formula; space group; case; method; remark; result; expt.
bcc W; -; -2% isotropic strain within the (111) plane; PBEsol; -; "lattice parameter along the a axis 3.133 angstrom; D_calc 19.88 g/cm³; average nearest-neighbor distance 2.689 angstrom; shortest bond length from W to its first coordination sphere 2.689 angstrom; d_max from W to its first coordination shell 2.784 angstrom; εzz (z normal to the (111) plane) 1.896 %"; unstrained W (bcc, Im-3m): a = 3.16 Å (298 K), density 19.3 g/cm³ (wire)
GaAg; P-6m2; -; PBE+D3; doubtful; electronic density of states near the Fermi level (within about 0.2 eV) 0.251 states/eV per atom; -
wurtzite BAs; -; -; HSE06; -; computed electronic band gap 1.9 eV; BAs (cubic (zinc blende), F-43m): band gap 1.82 eV (single crystal, 300 K, UV-visible absorption)
B1 PbSe; -; -; PBEsol; -; "polycrystalline shear modulus in the Voigt-Reuss-Hill approximation 30.07 GPa; Young's modulus (Voigt–Reuss–Hill average) 76.02 GPa; elastic stiffness coefficient c11 138.3 GPa; elastic stiffness coefficient c12 11.45 GPa; elastic stiffness coefficient c44 17.29 GPa"; shear modulus 25.4 GPa, Young's modulus 64.3 GPa (polycrystal, resonant ultrasound spectroscopy), C11 117.8 GPa (cubic, single crystal, 298 K), C12 19.8 GPa (rock salt, 195.8 K), C44 15.9 GPa (rock salt, 298 K)
hcp Lu; -; -; r2SCAN; -; "product of resistivity and electron mean free path in the ab plane 15.39 10⁻¹⁶ Ω m²; ρ × λ parallel to the c axis 6.023 10⁻¹⁶ Ω m²"; -
AlBAs2; P-4m2; -; PBEsol; -; "harmonic mean of the directional hole effective masses 0.218 m_0; polycrystalline shear modulus in the Voigt-Reuss-Hill approximation 62.07 GPa; Young's modulus (Voigt–Reuss–Hill average) 153.1 GPa; elastic stiffness coefficient c11 186.9 GPa; elastic stiffness coefficient c12 26.64 GPa"; -
Al2RhTi; P-6m2; -; r2SCAN; -; "bulk resistivity × MFP, directional mean 9.880 10⁻¹⁶ Ω m²; product of resistivity and electron mean free path in the ab plane 8.284 10⁻¹⁶ Ω m²; ρ × λ parallel to the c axis 16.08 10⁻¹⁶ Ω m²; Poisson's ratio νH in the Hill approximation 0.264; longitudinal wave speed cL in a polycrystal 6.597 km/s; vt (polycrystal) 3.734 km/s"; -
diamond cubic Si; -; -; SCC-DFTB (tight binding); -; computed lowest direct band-gap energy E_dir 1.268 eV; smallest direct gap 3.3 eV (298 K)
TiCl2; Fm-3m; -; revPBE; -; maximum site-projected spin moment 1.502 μB; -
NbHfN; P3m1; -; r2SCAN; -; "elastic stiffness coefficient c13 122.8 GPa; elastic stiffness coefficient c33 437.4 GPa; elastic stiffness coefficient c44 114.8 GPa; polarization-averaged intraband plasma energy 2.813 eV; ωp (basal plane) 2.615 eV; bare c-axis plasma frequency ωp,c 3.173 eV"; -
ZB GaAs; -; -; PET-OMAD-S+D3(BJ) (machine-learned potential); -; volume 22 Å3/atom; volume 22.59 Å³/atom (diffraction)
TiMo3; Cmmm; -; PBEsol; -; "D_calc 9.075 g/cm³; average nearest-neighbor distance 2.689 angstrom; lattice parameter along the a axis 3.123 angstrom; unit cell dimension b 4.478 angstrom; c-axis length 8.785 angstrom; mean Ti-site bond distance (CN = 8) 2.718 angstrom"; -
Al3NiPtIr; P4mm; -; PBEsol; -; "wavenumber of the lowest-lying optical phonon at the Brillouin zone centre (negative if imaginary) 73.92 cm-1; ρph(300 K) in the ab plane 13.71 μΩ cm; c-axis ρe-ph at 300 K 14.53 μΩ cm; electron-phonon coupling constant λ 0.514; mean free path of electrons at 300 K 16.02 nm"; -
Na2HgO2; I4/mmm; -1.5% biaxial strain in the (001) plane; PBE+D3(BJ); -; computed lowest direct band-gap energy E_dir 1.776 eV; -
Al5RhW2; P4/mmm; -; PBE; -; electronic density of states near the Fermi level (within about 0.2 eV) 0.663 states/eV per atom; -
BN; F-43m; uniaxial [110] strain of -1.2%; non-SCC DFTB (tight binding); -; average electron effective mass 0.51 m_0; -
Mg2CaAs2; P-3m1; at a pressure of 4 GPa; PBEsol; -; long-wavelength index of refraction (isotropic average) 3.024; -
zinc-blende ZnS; F-43m; +1% isotropic strain within the (001) plane; PBEsol; -; "D_calc 4.174 g/cm³; average nearest-neighbor distance 2.327 angstrom; shortest bond length from Zn to its first coordination sphere 2.327 angstrom; d_max from Zn to its first coordination shell 2.327 angstrom; εzz (z normal to the (001) plane) -1.222 %"; unstrained ZnS (zincblende, F-43m): density 4.102 g/cm³ (298 K, given as specific gravity)
α-GeTe; R3m; +2% biaxial (0001) strain at constant perpendicular cell length; B3LYP; -; computed lowest direct band-gap energy E_dir 1.657 eV; -
hcp Mg; P6_3/mmc; -; PBE+SOC; -; "electronic density of states near the Fermi level (within about 0.2 eV) 0.414 states/eV per atom; ⟨vF⟩ 9.953 10⁵ m/s"; -
ordered Sc0.5Ga0.5N; R-3m; -; RPBE; -; volume 11 Å3/atom; -
Ga2AlN3; I-4m2; +1% biaxial strain in the (001) plane, other dimensions held; HSE06; -; computed lowest direct band-gap energy E_dir 3.623 eV; Ga2AlN3 (alloy, P63mc): band gap 4.09 eV (film, photoluminescence peak)
SnHfSe4; I-4; constrained to the HfSnS4 lattice; PBEsol; -; "average nearest-neighbor distance 2.511 angstrom; mean Se-site bond distance (CN = 2) 2.526 angstrom"; -
NaNCO; R3m; -; LDA; -; average electron effective mass 0.60 m_0; -